Cu3NaO2 (R-3m), P = 5 GPa by GGA-PBEsol => volume 13.5 Å³ per atom
AlInZn3O6 (R3m) by PET-OMat-S (machine-learned potential) => volume 11.9 Å³ per atom
Y2O3 (P-421c), (110) in-plane biaxial strain of +2.4% by CHGNet 0.3.0 (machine-learned potential) => volume 19.1 Å³ per atom [measured: unstrained Y2O3 (Ia-3): volume = 14.81 Å³/atom (diffraction)]
Ge5Si (Imm2), (001) in-plane biaxial strain of +1.5% by LDA => volume 21.8 Å³ per atom